Simulation summary

Calculations on La4Ba3O9 (R3, rhombohedral) with r2SCAN yield an atomic volume of 19.8 Å^3/atom. With r2SCAN+U, we obtain for MnK2Br5 (P4/mmm, tetragonal) an atomic volume of 34.3 Å^3/atom. Calculations on Bi3GaO6 (R3) with HSE06 yield a calculated min. direct gap of 3.14 eV. With r2SCAN, we obtain for cubic CsCdCl3 (Pm-3m) a total magnetic moment per atom of 0.00 μB/atom. With r2SCAN+rVV10, we obtain for AlSeBr7 (R3m) an atomic volume of 35.4 Å^3/atom. Measurements on AlSeBr7 (Pc) find a volume of 34.65 Å³/atom (diffraction). With r2SCAN+rVV10, we obtain for PbTiO3 (lead titanium oxide) (R-3, rhombohedral) a G of 30.5 GPa and an elastic modulus of 75.3 GPa. Experimentally, PbTiO3 (P4mm) has a Young's modulus of 81 GPa (298 K). Calculations on Sn7Pb2Cs4 (Imm2, orthorhombic) with HSE06 yield a calculated energy gap of 1.35 eV. With r2SCAN, we obtain for Pa2Au2In (P4/mbm) an atomic volume of 24.3 Å^3/atom.